Simulation summary

Formula; Space group; Case; Functional; Remark; Calculated band gap [eV]; lab value
Nb1 O5 W1; Amm2; -; r2SCAN meta-GGA; -; 0.00; -
S4 Ta1 Zr1; P-6m2; -; DFT-LDA; -; 0.00; -
GeSi3O8; P3; +0.8% uniaxial strain along [0001]; DFT-LDA; -; 4.81; -
Ge1 Sc2 Se2 Te2; R3m; P = 3 GPa; PBE+D3(BJ); -; 0.00; -
Br4 Cl2 La1 Sc1; Pm; [001] axis strained uniaxially by +0.75%; HSEsol; -; 3.57; -
wurtzite indium(III) arsenide; P6_3mc; -4.5% (0001) biaxial strain; revPBE; -; 0.00; InAs (wurtzite, P63mc): band gap = 0.44 eV (nanostructure, 300 K, polarized photocurrent spectroscopy)
ordered Ge0.875Si0.125; Pmm2; +1.5% (100) biaxial strain; HSE06 hybrid DFT; -; 0.54; -
rocksalt calcium sulphide; -; P = 0.5 GPa; GW (G0W0@PBE); -; 4.20; CaS (Fm-3m) at ambient pressure: band gap = 4.4 eV (indirect)
ordered W0.5Mo0.5O3; P4cc; -2.25% (001) biaxial strain; PBE0@PBE; -; 3.26; -
Mo1 O6 Re1; Cmmm; -0.75% (100) biaxial strain; r2SCAN meta-GGA; -; 0.00; -
TiO2; P42/nmc; -; DFT (PBE); -; 2.50; TiO2 (phase not stated): band gap = 3.0 eV (bulk)
orthorhombic lanthanum chromium oxide; -; -; PBE0; not the ground state; 4.39; optical gap = 3.4 eV (orthorhombic, optical measurement)